Simulation summary

compound	case	functional	average volume per atom [A^3/atom]	experimental value
rock salt tantalum carbide	-1.5% [111] uniaxial strain	PBE	11.0	unstrained TaC (Fm-3m): volume = 11.04 Å³/atom (diffraction)
gray antimony (Sb)	-2.25% [1-100] uniaxial strain	PBE	31.6	unstrained Sb (R-3m): volume = 30.14 Å³/atom (diffraction)